DFT (r2SCAN) predicts that AlCo2 (P4/mmm) has a magnetic moment of 0.83 μ_B/atom.
hybrid DFT (HSE06) predicts that HfNaO6SbSr (F-43m) has a calculated band gap of 5.50 eV.
DFT (r2SCAN) gives a hydrogen interstitial defect in NdPdSn (P-62m) (remark: 4f moments left out) a H–host binding energy for a single guest atom of 0.48 eV, a volume change on inserting one H atom of 2.6 Å³ and a change in total magnetic moment of the cell on adding one H atom of 0.00 μ_B.
the study of doping limits (r2SCAN+rVV10, against HSE06's band edges) gives Be2CuGaTe4 (I-42m) an n-type doping limit below the conduction band minimum of 0.74 eV, a p-type Fermi level limit above E_v of -0.02 eV and a doping limit (lesser of n-type and p-type) of -0.02 eV.
r2SCAN+rVV10 gives InRh6Ti5 (P-3m1) a mean specific surface energy of the Wulff polyhedron of 1.95 J/m², a surface area fraction of the dominant form on the equilibrium crystal shape of 33.8 %, a flatness of the equilibrium crystal habit of 1.14, a degree of elongation of the equilibrium particle shape of 1, a Wulff crystal sphericity of 0.94 and a formation energy E_f of 5 nm NPs of -0.541 eV per atom.
DFT (r2SCAN) predicts that CrSi4V (P2) has a V/N of 12.1 Å³/atom.
r2SCAN+rVV10 predicts that FLiO3S (C2/m) has a V/N of 12.2 Å³/atom. Experimentally, FLiO3S (C2/m) has a volume of 13.50 Å³/atom (diffraction).
a calculation of effective masses (r2SCAN on HSE06's structure, without spin-orbit coupling) gives CaAl2SiN4 (I-42m) a magnitude of the exchange splitting of the conduction band edge of 0.00 eV, a vertical energy gap from the conduction band edge to the next band up of 0.40 eV, a minimum energy spacing between the highest and second-highest valence bands near the band edge of 0.29 eV, a m_h* along the lightest direction of 2.52 m₀, a highest hole effective mass in any crystal direction of 2.55 m₀ and an abs(E_v↑ − E_v↓) of 0.00 eV.
r2SCAN+rVV10 predicts that PtS (R-3m) has a formation energy from the elements of -0.31 eV per atom. Measurements on PtS (cooperite, P42/mmc) find a formation enthalpy of -81.6 kJ/mol.
r2SCAN+rVV10, from the elastic constants predicts that In6PtSr (P4/mmm) has a longitudinal sound velocity v_l (polycrystalline average) of 3.42 km s⁻¹, a v_t (polycrystal) of 1.70 km s⁻¹ and a Θ_D (elastic) of 193 K.
the study of a defect (r2SCAN, against HSE06's band edges) predicts that a nitrogen interstitial defect in Ca6OSi2 (P2_1/c) has a ΔE_f of the defect at midgap under optimal growth conditions for its formation of -0.99 eV and an energy to form the interstitial from its elemental reservoir at a mid-gap Fermi level of -3.68 eV.
DFT (r2SCAN) predicts that MoSi31 (Cm) (remark: the magnetic order is undecided) has a magnetic moment of 0.06 μ_B/atom.
DFT (r2SCAN) gives the (20-23) surface of Nb2Mn3Al (P63/mmc) a surface energy σ of 2.41 J/m².
DFT (r2SCAN) predicts that In24IrSi23O72 (C2) has a formation energy from the elements of -2.31 eV per atom.
DFT (r2SCAN) predicts that GdCo4Sn6 (I-42m) has a largest atomic magnetic moment of 7.12 μ_B, a volume magnetization μ_0M of 0.50 T, a magnitude of the spin polarisation P at the Fermi energy of 5 % and a magnetic energy difference ΔE = E_other − E_FM (lowest-energy other order) of 46 meV per magnetic atom.
DFT (r2SCAN) predicts that Bi3Pt2Sb(100) surface (P2_1) has a surface energy σ of 0.59 J/m².